Simulation summary

C12H12O4 (C2/m, #12), under an applied pressure of 1.5 GPa by HSE06+D3(BJ) -> calculated band gap Eg 6.03 eV
Au2InAlSSe3 (P1, #1) by PBE0 -> calculated band gap Eg 3.12 eV
chalcopyrite CuGaTe2, uniaxially strained by +1% along [110], zero transverse strain by evGW@r2SCAN -> calculated band gap Eg 1.10 eV [experimental value: unstrained CuGaTe2 (chalcopyrite, I-42d): band gap = 1.23 eV]
wolframite-type GaTaO4 by HSE06 hybrid DFT -> calculated band gap Eg 5.20 eV [experimental value: band gap = 4.61 eV (powder, diffuse reflectance)]
In2GaTeSe2 (Cm), -1% uniaxial strain along [100] by HSE06+D3 -> calculated band gap Eg 1.31 eV
C10H22MnN4O16P4 (P-1), at 5 GPa by HSEsol -> calculated band gap Eg 4.49 eV
FeB-type TiSi (Pnma, #62), shear strain of +2.4% between the [001] and [100] directions by HSE06 hybrid DFT -> calculated band gap Eg 0.00 eV [experimental value: unstrained TiSi (Pnma): band gap = 0 eV (metallic, no gap)]
AgZnTe2 (Cm, #8) by DFT (PBEsol) -> calculated band gap Eg 0.00 eV
TlInS (C2/m) by HSE06 hybrid DFT -> calculated band gap Eg 0.00 eV
Ba5SnS6 (C2/m), -1.5% biaxial strain in the (100) plane by DFT (PBEsol) -> calculated band gap Eg 1.63 eV
Ga4Al3As7 (C2), C2 order with 62% unlike pairs by DFT-LDA -> calculated band gap Eg 1.17 eV
metacinnabar (HgS), +1.5% (001) biaxial strain, out-of-plane dimension fixed by DFT (PBEsol) -> calculated band gap Eg 0.00 eV [experimental value: HgS (F-43m): optical gap = 0.54 eV (film, absorption edge from transmission and reflection)]
NaAlSiS4 (I-4, #82), at the lattice parameters of AgAlSiS4 by TPSS -> calculated band gap Eg 4.11 eV
C3H20N4S10 (Fmm2, #42) by r2SCAN+D3(BJ) -> calculated band gap Eg 1.74 eV
CaHfN2 (P4/nmm, #129) by r2SCANh -> calculated band gap Eg 2.90 eV
Zr2Ti2Zn (Cmmm, #65), at the lattice parameters of Zr2Ti2Ag by HSE06 hybrid DFT -> calculated band gap Eg 0.00 eV
CO2 (P42/mnm) by PBEsol+D3 -> calculated band gap Eg 6.59 eV
Hg5Se3Te2 (Imm2), at 2 GPa by HSE06 hybrid DFT -> calculated band gap Eg 0.00 eV
MnF2 (I4/mmm, #139) by HISS -> calculated band gap Eg 6.49 eV [experimental value: MnF2 (phase not stated): band gap = 9.9 eV (polymorph uncertain)]
VSn2Pt2S10 (P-3m1, #164) by rev-vdW-DF2 -> calculated band gap Eg 0.00 eV
YScIn2N4 (R3m, #160), biaxially strained by +3% in the (0001) plane by HSE06 hybrid DFT -> calculated band gap Eg 1.81 eV
C6H12N2S4 (P-1, #2), under an applied pressure of 4 GPa by mTASK -> calculated band gap Eg 0.60 eV
Zr2Ta3Cr (R-3m, #166) by rVV10 -> calculated band gap Eg 0.00 eV
Mg2ZrAu (I4/mmm), on the lattice of Mg2ZrCu by DFT (PBEsol) -> calculated band gap Eg 0.00 eV
SrHfO3 (Cmcm, #63), -1% uniaxial strain parallel to [100] by HSE06 hybrid DFT -> calculated band gap Eg 4.92 eV [experimental value: unstrained SrHfO3 (cubic perovskite, Pm-3m): band gap = 6.1 eV]
LuScC3N6 (Cm, #8) by r2SCAN meta-GGA -> calculated band gap Eg 2.31 eV
Mg2CdHg2Te5 (C222, #21) by HSE06 hybrid DFT -> calculated band gap Eg 1.38 eV
Pb5ZnSe6 (C2/m, #12), +3% uniaxial strain parallel to [001] by HSE12 -> calculated band gap Eg 1.19 eV
URhAl (P-62m, #189), uniaxially strained by +2.25% along [0001], zero transverse strain by HSE06 hybrid DFT -> calculated band gap Eg 0.00 eV [experimental value: unstrained URhAl (P-62m): band gap = 0 eV (a metal, no gap)]
SrMgSn2Se4 (Imma), Imma order with 62% unlike pairs by M06-2X -> calculated band gap Eg 2.07 eV
MgSnF6 (P-31c, #163) by MVS -> calculated band gap Eg 6.46 eV
Zn4S2SeTe (Pm), -1.6% biaxial strain in the (001) plane by GW (G0W0 from r2SCAN) -> calculated band gap Eg 1.87 eV